Simulation summary

| Compound | Space group | System | Theory | Remark | Result | lab value |
|---|---|---|---|---|---|---|
| ordered Cd0.5Zn0.5GeP2 | I-4 | - | r2SCAN | - | E_f -0.22 eV atom⁻¹ | - |
| Li2 Se3 Sn1 | Cc | - | r2SCAN | - | calculated Kane energy at the minimum direct band gap 1.73 eV | - |
| YMn3Al4O12 | Im-3 | - | HSE06, on the structure from r2SCAN+U, of the electrons alone, at long wavelengths | - | index of refraction calculated with HSE06 2.076; Δn (HSE06) 0.000 | - |
| Ag1 O3 Ta1 | Pm-3m | - | MPB, on r2SCAN with the gap of HSE06 | - | shortest wavelength with anomalous dispersion in a waveguide 658 nm | - |
| Ba1 Nb1 S3(110) | Pm-3m | - | r2SCAN | - | specific surface energy 0.65 J/m^2 | - |
| Mg1 O1 Sc2 | R-3m | - | r2SCAN+rVV10 | - | crystallographic density Dx 3.16 g/cm³; decomposition energy (negative if stable) 54 meV atom⁻¹; crystal binding energy relative to isolated atoms 4.88 eV atom⁻¹; density of states at the Fermi energy 0.63 per eV per atom | - |
| Co1 Ge3 Ho1 | Cmmm | - | r2SCAN | 4f moments left out | net spin moment 0.00 μ_B/atom | - |
| Ca4 Hf1 O6 | R-3c | - | Boltzmann equation in the hybrid HSE06 | - | wave-like tunneling fraction of κL at 300 K from the Boltzmann transport equation with HSE06 33.07 %; lattice thermal conductivity anisotropy κ_max/κ_min at 300 K (HSE06) 1.87; HSE06 lattice thermal conductivity along the least conductive direction at 300 K 1.70 W/m-K; average frequency-normalised phonon broadening at 300 K at the HSE06 level 5.7 %; mean phonon thermal conductivity at 300 K from Boltzmann transport with the HSE06 hybrid functional 2.19 W/m-K | - |
| Ag1 Er1 Te2(01-12) | P3m1 | - | r2SCAN+rVV10 | - | specific surface energy 0.43 J/m^2 | - |
| Ba1 O7 V2 Zn1 | P21/c | - | r2SCAN+U | - | crystallographic density Dx 4.42 g/cm³; decomposition energy (negative if stable) 1 meV atom⁻¹ | - |
| La1 O6 Sb1 Ti1 | P312 | temperature: 300 | HSE06 | - | κL,c (300 K, BTE, HSE06) 4.41 W/m-K | - |
| Hf1 O5 Y2 | Cmcm | - | r2SCAN+rVV10 | - | net spin moment 0.00 μ_B/atom | - |
| NiWO4 | P2/c | - | HSE06 | - | calculated Eg^dir 4.06 eV | NiWO4 (P2/c): smallest direct gap = 3.0 eV (nanostructure, UV-Vis-NIR absorbance) |
| Y2Ge2O7 | P21/c | - | G0W0 with spin-orbit coupling | - | calculated band gap 6.79 eV | - |
| Mg2 Rb2 Te3 | C2/c | - | r2SCAN+rVV10 | - | bulk modulus B0 22 GPa | - |
| F4 Mn1 Na1 | P21/c | - | HSE06 with independent particles | - | HSE06 Abbe number 34.4; ion-clamped IPA dielectric constant computed on HSE06 bands 2.16; HSE06 absorption coefficient at 193 nm 1.01 per μm | - |
| ordered In0.2Ga0.8 | Imma | - | r2SCAN, with independent particles | - | film k at 193 nm 2.05; refractive index n of the film at 193 nm 0.15 | - |
| Sr9Bi3N2 | P-3m1 | - | r2SCAN+rVV10, for the best-conducting or the mean polarisation | above a zero of ε1 at 0.79 eV that is too damped to count | lowest plasmon energy (best-conducting or mean polarization) 9.94 eV | - |
| Ba1 Ni1 O3 | P63cm | temperature: 300, grain: 20 | r2SCAN | - | lattice contribution to the c-axis thermal conductivity at 300 K from Boltzmann transport theory at the r2SCAN level 39.34 W/m-K | - |
| ordered Cd0.5Zn0.5Te0.25S0.75 | C2 | - | r2SCAN+rVV10 | - | phonon thermal conductivity κph in the direction where it is highest, from the Boltzmann equation with r2SCAN at 300 K 6.94 W/m-K | - |
| PbGe(BO3)2 | R-3 | (10-14) surface | r2SCAN | - | specific surface energy 0.59 J/m^2 | - |
| Co1 Ge3 Pr1 | I4mm | - | r2SCAN | - | Drude plasma frequency calculated with r2SCAN 3.52 eV; line resistivity at 8 nm linewidth and 300 K (square cross-section, r2SCAN) 48.4 μΩ cm; ρph(77 K) from Ziman's resistivity formula 4.46 μΩ cm; Drude relaxation time at 300 K (r2SCAN) 13.8 fs; r2SCAN phonon-limited TCR at 300 K 0.363 % per K; ρ_max/ρ_min over crystal directions in r2SCAN 1.05 | - |
| Ag1 Al2 As2 Ga1 Te2 | P-4m2 | carriers: electrons | PBEsol, with HSE06's band energies | - | relative contribution of acoustic phonons to the resistivity for conduction electrons, to the nearest 5 per cent 5 %; electron density-of-states effective mass (HSE06) 0.13 m_e | - |
| FeGe3 | P-1 | (10-2) surface | r2SCAN | - | specific surface energy 0.73 J/m^2 | - |
| Ba3 Mo2 O9 | R-3c | - | G₀W₀@r2SCAN, before the exciton | - | calculated Eg (G0W0, no excitonic correction) 4.78 eV | - |
| Ca6 O8 Zr1 | Fm-3m | - | HSE06 | - | calculated band gap 5.76 eV | - |
| Al2 Mo1 O6 | P42/mnm | - | AMSET without the carriers' screening of phonons (r2SCAN's bands fitted to HSE06's, with spin-orbit coupling) | - | AMSET-calculated electron mobility μe at 900 K 3 cm²/(V s); AMSET power factor at 900 K and optimal electron doping 2.5 μW/(cm K²); AMSET-predicted Seebeck coefficient α at 900 K for 10¹⁹ cm⁻³ electron doping -422 uV/K; ZT at optimal n-type doping (T = 900 K, assumed κL) 0.20; electron drift mobility along the second-best axis at T = 900 K from AMSET 2 cm²/(V s); intrinsic electron–polar-phonon scattering rate at 900 K 499.6 per ps | - |
| Ag1 As1 Se1 | Pnma | - | r2SCAN | - | cell volume per atom 25.6 Å³/atom | - |
| La4 O4 S1 Se2 | Amm2 | - | r2SCAN | - | cell volume per atom 20.7 Å³/atom | - |
| ordered Ga1.75Al0.25O3 | P-1 | - | r2SCAN with independent particles and HSE06's gap | - | Abbe coefficient 45.9; variation of the optical absorption onset with polarisation 0.69 eV; high-frequency dielectric constant ε∞ in the independent-particle approximation 3.39; maximum theoretical power conversion efficiency (PCE) of a solar absorber layer 500 nm thick 0.0 %; α(589 nm) 0.00 per μm | - |
| MgHgSe2 | Pmn21 | - | Boltzmann equation in r2SCAN | - | ratio of coherence conductivity κc to total lattice thermal conductivity κL at 300 K (BTE with the r2SCAN functional) 11.72 %; ratio of κL in the most conductive direction to that in the least conductive at 300 K (Boltzmann transport, r²SCAN) 2.35; lowest principal lattice thermal conductivity at 300 K from the phonon Boltzmann equation with r2SCAN force constants 0.50 W/m-K; mean phonon Γ/ω at 300 K (r2SCAN BTE) 5.16 %; mean phonon thermal conductivity at 300 K calculated with the r2SCAN functional 0.826 W/m-K | - |
| Ag2 Ge1 Hg1 S3 Se1(010) | Pmn21 | - | r2SCAN | - | specific surface energy 0.19 J/m^2 | - |